WSeTe, sheet, +4.8% biaxial strain in its plane by r2SCAN → strain energy E_s 58.37 meV/atom, mean in-plane stress (σ_xx + σ_yy)/2 (negative in compression) 5.274 N/m
A15 Nb3Si, at 8 GPa by PBE → cell volume per atom 16.0 A^3/atom [experiment: Nb3Si (Pm-3m) at ambient pressure: volume 18.79 Å³/atom (diffraction)]
orthorhombic PbGe3O8 (Cmmm), on the lattice of PbSi3O8 by PBE → m_e* 0.24 mₑ
rhombohedral Ba2BiSbO6 by vdW-DF-C09 → ΔH_f -2.34 eV per atom
In3GaSe4 (P3m1), +0.5% biaxial strain in the (0001) plane by HSE06@PBE → computed minimum direct band gap 0.812 eV
orthorhombic AlBN2 (Amm2), at 1 GPa by r2SCAN → computed minimum direct band gap 3.183 eV
orthorhombic W5Mo2 (Fmmm) by PBE → mean density of states in a window of roughly ±0.2 eV centred on E_F 0.495 states/eV per atom, Hill shear modulus 138.5 GPa, Young's modulus E in the Hill approximation 358.6 GPa
tetragonal Ag5FI4 (I4/mmm) by PET-MAD-S 1.6 (machine-learned potential) (remark: without LO-TO splitting) → highest-frequency Γ mode without LO–TO splitting 187 cm^-1
monoclinic Fe3NiB4 (Cm), +1% uniaxial strain along [100], other dimensions held by PBE → net magnetization 0.21 μB/atom
cubic Al3Ag (Pm-3m) by EAM (force field) → Hill shear modulus 27.52 GPa, Young's modulus E in the Hill approximation 75.38 GPa, elastic modulus C11 124.0 GPa, elastic modulus C12 82.31 GPa, elastic modulus C44 33.18 GPa, Hill-averaged Poisson ratio 0.369
orthorhombic FePtPdNi (Pmmm), -4.5% biaxial strain in the (010) plane, other dimensions held by EAM (force field) → strain energy E_s 75.58 meV/atom, mean biaxial stress (tension positive) -23.35 GPa
VWO5 (I4mm), on the lattice of SnWO5 by r2SCAN → net magnetization 0.14 μB/atom
2H-silicon carbide, -1.5% uniaxial strain along [0001], other dimensions held by PBEsol → hole effective mass m_h* harmonically averaged over directions 0.625 mₑ, strain energy E_s 4.080 meV/atom, stress along the uniaxial loading direction (positive for tension) -8.401 GPa [experiment: unstrained SiC (4H, P63mc): hole mass 1 m_e (300 K)]
wurtzite gallium antimonide (P63mc), +1.2% biaxial strain in the (0001) plane by PET-MAD-S 1.6+D3(BJ) (machine-learned potential) → cell volume per atom 29.0 A^3/atom
tetragonal zirconia by PBE (remark: doubtful) → elastic modulus C11 337.5 GPa
tetragonal LiCuIn2S4 (I-4) by PBE (remark: doubtful) → ε(0) 10.6
trigonal Ga2YBN4 (P3m1) by GW (G0W0@PBE) → computed minimum direct band gap 2.421 eV
rhombohedral PtCoSi4 (R-3m) by PBE → cell volume per atom 14.6 A^3/atom
trigonal Ni2NBr (P3m1) by LDA → cell volume per atom 13.3 A^3/atom
rhombohedral ordered In0.8Ga0.2Sb (R3m), at 1.5 GPa by PBE → lattice parameter a 4.579 Å, c lattice constant 56.12 Å, density 5.561 g/cm3, mean distance to the closest neighbouring atom 2.784 Å, shortest Sb–neighbor distance in the first coordination shell 2.672 Å, largest Sb–ligand distance in the first coordination shell 2.839 Å
δ-tungsten mononitride (P-6m2) by PBE (remark: without LO-TO splitting) → highest-frequency Γ mode without LO–TO splitting 453 cm^-1
trigonal ordered Mg0.25Zn0.75O (P3m1), +2% uniaxial strain along [0001], other dimensions held by PBEsol → hole effective mass m_h* harmonically averaged over directions 0.604 mₑ, strain energy E_s 2.675 meV/atom, stress along the uniaxial loading direction (positive for tension) 3.940 GPa
cubic RuSi2 (Fm-3m) by PBE → cell volume per atom 15.3 A^3/atom
WSSe, 2D sheet, +1% uniaxial strain in its plane, at right angles to a shortest lattice vector by Stillinger-Weber (force field) (remark: without LO-TO splitting) → highest-frequency Γ mode without LO–TO splitting 461 cm^-1
orthorhombic ordered Zn0.5Cd0.5CuF4 (Cccm) by PBE+U (remark: doubtful) → hole effective mass m_h* harmonically averaged over directions 1.687 mₑ
orthorhombic Y2BiNbO7 (Imma) by HSE06 → computed E_g 3.09 eV
monoclinic CsAuBr2Cl (Cm), -1% biaxial strain in the (100) plane by PET-OMat-S+D3(BJ) (machine-learned potential) → cell volume per atom 32.6 A^3/atom
hexagonal close-packed iridium, -1.5% biaxial strain in the (11-20) plane by PBE → ε_zz (z normal to the (11-20) plane) 1.206 %
trigonal ordered PbGe2.5Si2.5 (P3m1) by MACE-MPA-0 (machine-learned potential) (remark: without LO-TO splitting) → highest-frequency Γ mode without LO–TO splitting 390 cm^-1
In2PSb (Cm), -1.5% biaxial strain in the (001) plane by LDA → computed E_g 0.00 eV
orthorhombic Ba2FeSnO6 (Pmmm) by PBE → net magnetization 0.39 μB/atom
MoS2, sheet, +1.2% biaxial strain in its plane by GLLB-SC → m_e* 0.39 mₑ